At the r2SCAN meta-GGA level, Ca₂H in R-3m (no spin) shows a density of 1.77 g cm⁻³, an E_coh of 2.31 eV per atom and a total density of states (TDOS) at EF of 0.77 per eV per atom. At the r2SCAN meta-GGA level, LiCl (lithium chloride) in P6₃mc shows a highest piezoelectric coupling k² for thickness-longitudinal vibration of 8.2 %, a maximum longitudinal piezoelectric strain coefficient of 18.2 pC/N, a highest longitudinal piezoelectric stress constant of 0.38 C/m², a maximum longitudinal piezoelectric voltage coefficient of 354.1 mV m/N, a hydrostatic piezoelectric strain constant of 0.8 pC/N and a largest shear component of the piezoelectric tensor dij of 23.9 pC/N. At the r²SCAN+rVV10 with independent particles and HSE06's gap level, Cs₂Te₃ in Cmc2₁ shows a high-frequency dielectric constant ε∞ in the independent-particle approximation of 7.51, a difference in optical absorption threshold between polarizations of 0.38 eV, a photovoltaic efficiency limit for an absorber thickness of 500 nm of 29.3 % and an absorption coefficient at 589 nm of 22.84 per μm. According to r2SCAN meta-GGA, ferroelectric sodium nitrite has a hydrostatic piezoelectric strain constant of 1.9 pC/N, a minimum principal strain per unit electric field along the polar axis of -0.8 pC/N, a largest shear component of the piezoelectric tensor dij of 22.1 pC/N and a highest piezoelectric coupling k² for thickness-shear vibration of 6.6 %. At the r2SCAN meta-GGA level, GaTa₂V₃ in P6₃/mmc shows a density of 10.86 g cm⁻³, a signed distance to the hull of all other phases (positive above) of 21 meV per atom, an E_coh of 5.66 eV per atom and a total density of states (TDOS) at EF of 1.12 per eV per atom. At the r2SCAN meta-GGA level, BeGe₂Ni₂ in P-3m1 shows a density of 7.26 g cm⁻³, an E_coh of 4.38 eV per atom and a total density of states (TDOS) at EF of 0.223 per eV per atom. At the r2SCAN meta-GGA level, P₃Pd₃Sr₂ in Immm shows a total magnetic moment per atom of 0.0 μB per atom. According to r2SCAN meta-GGA, B₄V in Immm has a total magnetic moment per atom of 0.0 μB per atom. In the lab, PtTe (P63/mmc) shows a volume of 19.93 Å³/atom (diffraction). According to r²SCAN+rVV10, PtTe in P-3m1 has a mean atomic volume of 26 A^3/atom. In experiments on SnF2 (P212121), the volume is 18.11 Å³/atom (diffraction). In experiments on SnF2 (monoclinic, C2/c), the formation enthalpy is -649 kJ/mol. At the a learned potential, on a structure that the potential relaxed and DFT didn't level, SnF₂ (tin difluoride) in Cmc2₁ shows a MLIP-relaxed volume (no DFT relaxation) of 18.50 A^3/atom, a MLIP formation energy (MLIP-relaxed structure, no DFT relaxation) of -2.299 eV per atom and a ΔE_MLIP vs. competing phases (MLIP-relaxed, not DFT-relaxed) of 68 meV per atom. According to r²SCAN+rVV10, Ba₃Cl₁₀Pb₂ in Pnma has a pressure coefficient of the mean refractive index of 22.70 10⁻³ per GPa, a largest stress-optical coefficient of 12.1 per TPa, a largest longitudinal-mode acousto-optic figure of merit of 26.4 10⁻¹⁵ s³/kg and a maximum n⁷p²/(ρv) for Brillouin scattering of 518.4 10⁻⁹ m² s/kg. In experiments on RbBCl4 (phase not stated), the formation enthalpy is -220.7 kcal/mol. At the r²SCAN+rVV10 level, RbBCl4 in I41/a shows a formation enthalpy of -1.6 eV per atom. According to r2SCAN meta-GGA, Ba2HgO3 in P-6m2 has an optical dielectric constant of 3.83. At the r2SCAN meta-GGA level, GaPO₄ (gallium(III) phosphate) in P2₁/c shows a total magnetic moment per atom of 0.0 μB per atom. At the a calculation of effective masses (r²SCAN on HSE06's structure, without spin-orbit coupling) level, inverse spinel magnesium orthostannate in Imma (remark: or more) shows a maximum eigenvalue of the hole effective-mass tensor of 50 mₑ. At the r2SCAN meta-GGA level, H₄Ni₅Sc in C2/m shows a formation enthalpy of -0.2 eV per atom. At the Boltzmann equation in PET-MAD, on a structure that the potential relaxed and DFT didn't level, Al₂B₂O₇Rb₂ in P321 (temperature: 300) shows a mean phonon thermal conductivity κph at 300 K from the Peierls-Boltzmann equation with a learned interatomic potential of 0.99 W/(m·K), a MLIP-BTE lattice thermal conductivity κL in the best-conducting direction at 300 K of 1.11 W/(m·K), a lattice thermal conductivity along the least conductive direction at 300 K (BTE, machine-learned potential) of 0.75 W/(m·K), a κL anisotropy (max/min) at 300 K from the phonon BTE with an ML potential of 1.49, an orientation-averaged phonon thermal conductivity at 300 K excluding phonon-isotope scattering (BTE with MLIP force constants) of 1.00 W/(m·K) and a mean relative phonon linewidth at 300 K (BTE, machine-learning potential) of 7.9 %. According to r²SCAN+rVV10, KCu4Se3 in P4/mmm has a mean atomic volume of 19 A^3/atom. According to HSE06 hybrid DFT, Li₃NbO₄ (trilithium niobate) in C2 has a computed energy band gap of 4.5 eV. At the r²SCAN+rVV10 level, Ga₂Ge₂Ra in I4/mmm shows a mean atomic volume of 24 A^3/atom. In experiments on As2O3 (P21/c), the volume is 15.41 Å³/atom (diffraction). At the r2SCAN meta-GGA level, claudetite II (arsenious oxide) shows a mean atomic volume of 16 A^3/atom. In experiments on CuAlCl4 (Pna21), the volume is 25.06 Å³/atom (293 K, diffraction). According to rev-vdW-DF2, CuAlCl₄ (cuprous tetrachloroaluminate) in P-42c has a mean atomic volume of 24 A^3/atom. According to r²SCAN+rVV10, Sb₂O₃ (antimony sesquioxide) in P4₂/nmc has a modulus of elasticity in shear of 39.9 GPa and an E of 85.6 GPa. At the at 0 K, r²SCAN level, NO₄PW in Cmc2₁ shows a largest clamped electro-optic coefficient of 39.69 pm/V, a clamped (n³r)_max of 584.2 pm/V and a largest clamped electro-optic figure of merit n³r/ε with ε along the field of 33.84 pm/V.